Calculated properties

compound	symmetry	method	remark	formation energy [eV per atom]	lab value
GaAgTi	No. 129	vdW-DF2	doubtful: it includes the strain energy of another functional's geometry	0.0	-
In₄BAs₅	No. 44	HSE06 hybrid DFT	-	-0.2	-
Ni₂Rh₃Ti₃B	No. 189	MACE-MPA-0 (machine-learned potential)	-	-0.7	-
ZrTi3Te8	R-3m	r²SCAN+D3(BJ)	-	-0.9	-
Hg₂Ge₂P₃Sb	No. 5	SCAN	doubtful: it includes the strain energy of another functional's geometry	0.0	-
Pt₃Ge₂	No. 63	r2SCAN meta-GGA	-	-0.4	-
Hf₂SrBa₃S₈	No. 5	PET-OMat-S (machine-learned potential)	-	-1.9	-
SnSi₂Ge	No. 8	GGA-PBEsol	-	0.1	-
CaSbN	P21/m	PET-OMAD-S (machine-learned potential)	-	-0.7	-
Au₄O₃	No. 141	r2SCAN meta-GGA	-	0.1	-
Au₂KRbSe₂	No. 164	r2SCAN meta-GGA	-	-0.8	-
CsKNa2Te2	P-3m1	TM	-	-1.0	-
VTiZrS₆	No. 156	GGA-PBEsol	doubtful: it includes the strain energy of another functional's geometry	-1.3	-
AuNaF₂	No. 194	r²SCAN+rVV10	-	-1.7	-
MgCaSe₂	No. 123	vdW-DF-C09	-	-1.7	-
Zn₃Cd₂SSe₄	No. 8	GGA-PBEsol	-	-0.6	-
Pt₂Hf	No. 63	MS-B86bl	-	-1.1	-
AuIn₄Sb₅	No. 82	r2SCAN meta-GGA	-	-0.1	-
CsClF2	R-3m	DFT-LDA	doubtful: it includes the strain energy of another functional's geometry	-1.9	-
Cu₂RbCsBrCl₃	No. 8	r²SCAN+rVV10	doubtful: it includes the strain energy of another functional's geometry	-1.4	-
Cu₂PS₄	No. 121	HSE06 hybrid DFT	doubtful: it includes the strain energy of another functional's geometry	-0.3	-
InAl2BAs4	R3m	vdW-DF3-opt2	doubtful: it includes the strain energy of another functional's geometry	-0.1	-
AlRhBr₆	No. 5	rVV10	-	-1.1	-
SnSrNa₂Cl₆	No. 146	HSE06 hybrid DFT	-	-1.9	-
GaNi₂Ti	No. 123	DFT-LDA	-	-0.5	GaNi2Ti (Fm-3m): formation enthalpy = -170 kJ/mol (give or take 0.023, by high-temperature direct reaction calorimetry)
Al₃Ga₂InAs₆	No. 156	GGA-PBEsol	-	-0.3	-
ZrAu4	I4/m	r²SCAN+rVV10	-	-0.5	-
ZnCdSi₂P₄	No. 82	HSE06 hybrid DFT	-	-0.3	-
ZnCdSe₂	No. 186	HSE06 hybrid DFT	doubtful: it includes the strain energy of another functional's geometry	-0.8	-
VCu₂AuSe₄	No. 111	PET-MAD-S 1.6 (machine-learned potential)	-	-0.5	-
GaInAg₂Ti₂	No. 187	rVV10	doubtful: it includes the strain energy of another functional's geometry	0.0	-
Ti4C3Si	Pmm2	HSE06 hybrid DFT	-	-0.3	-